Simulation summary

Crystal & Symmetry & Case & Theory & Remark & Result & expt. \\
\hline
Ir3MnO8 & R-3m & +1% uniaxial strain along [11-20] & MS-B86bl & - & density of states within about 0.4 eV of the Fermi level 0.648 states/eV per atom; spin polarisation near the Fermi level 4.31 %; largest spin moment on one atom 3.037 μB & - \\
Nb4TaHfB8 & C2/m & +0.75% biaxial strain in the (001) plane & GGA-PBEsol & - & density of states within about 0.4 eV of the Fermi level 0.251 states/eV per atom; energy relative to the unstrained cell 2.412 meV/atom; mean in-plane stress, positive in tension 5.013 GPa & - \\
V9O17 & P-1 & - & r2SCAN-L & doubtful: the cells may differ in a second way, such as a distortion that only some of them made, so their differences needn't come from the stated change & density of states within about 0.4 eV of the Fermi level 0.461 states/eV per atom; largest spin moment on one atom 1.412 μB & - \\
Al7NiFe2Ru4 & C2/m & - & MS-B86bl & - & density of states within about 0.4 eV of the Fermi level 0.428 states/eV per atom; spin polarisation near the Fermi level -44.33 %; largest spin moment on one atom 1.552 μB & - \\
Sn2Mn3 & Pnma & -0.75% biaxial strain in the (001) plane & GGA-PBEsol & - & density of states within about 0.4 eV of the Fermi level 0.942 states/eV per atom; spin polarisation near the Fermi level -5.74 %; largest spin moment on one atom 2.356 μB; energy relative to the unstrained cell 1.329 meV/atom; mean in-plane stress, positive in tension -1.881 GPa & unstrained Sn2Mn3 (Pnma): ordered moment 2.3 μB (powder, for Mn, neutron diffraction at low temperature) \\
In3B5N5P3 & P3m1 & - & optB88-vdW & - & density of states within about 0.4 eV of the Fermi level 0.318 states/eV per atom & - \\
GaFeMo & Imm2 & spins parallel & WC & - & density of states within about 0.4 eV of the Fermi level 0.731 states/eV per atom; largest spin moment on one atom 0.000 μB & - \\
Ga2In2Au7 & C2/m & -1.5% biaxial strain in the (001) plane, other dimensions held & GGA-PBEsol & - & density of states within about 0.4 eV of the Fermi level 0.280 states/eV per atom; energy relative to the unstrained cell 7.673 meV/atom; mean in-plane stress, positive in tension -4.415 GPa & - \\
Mn2Pd4SiGe & Amm2 & spins alternating (010) planes & GGA-PBEsol & - & density of states within about 0.4 eV of the Fermi level 0.445 states/eV per atom; largest spin moment on one atom 3.784 μB; energy relative to the ferromagnetic start 5.33 meV per Mn atom & - \\
MoNi9As2 & P4/mmm & +1.2% biaxial strain in the (110) plane & r²SCAN & - & density of states within about 0.4 eV of the Fermi level 0.995 states/eV per atom; energy relative to the unstrained cell 2.943 meV/atom; mean in-plane stress, positive in tension 3.671 GPa & - \\
Ti3C2As & P63/mmc & - & OFR2 & - & density of states within about 0.4 eV of the Fermi level 0.432 states/eV per atom & - \\
Ti2Se3Te & P-6m2 & -2.4% uniaxial strain along [0001] & rev-vdW-DF2 & - & density of states within about 0.4 eV of the Fermi level 0.671 states/eV per atom; uniaxial stress, positive in tension -1.165 GPa & - \\
Pt2Ta3ZrGe4 & P-1 & - & HSE06 & - & density of states within about 0.4 eV of the Fermi level 0.278 states/eV per atom & - \\
Sn3Np & P4/mmm & +1% biaxial strain in the (100) plane & HSE06 & - & density of states within about 0.4 eV of the Fermi level 0.430 states/eV per atom; largest spin moment on one atom 3.828 μB & unstrained Sn3Np (AuCu3 type, Pm-3m): ordered moment 0.29 μB (for Np, from Mössbauer effect, not neutrons) \\
Cu4CdCaO6 & Pmm2 & +0.5% biaxial strain in the (001) plane & r²SCAN & - & density of states within about 0.4 eV of the Fermi level 0.288 states/eV per atom; energy relative to the unstrained cell 0.283 meV/atom; mean in-plane stress, positive in tension 0.887 GPa & - \\
BiCrS2 & R-3m & - & optPBE-vdW & - & density of states within about 0.4 eV of the Fermi level 0.199 states/eV per atom; largest spin moment on one atom 2.829 μB & - \\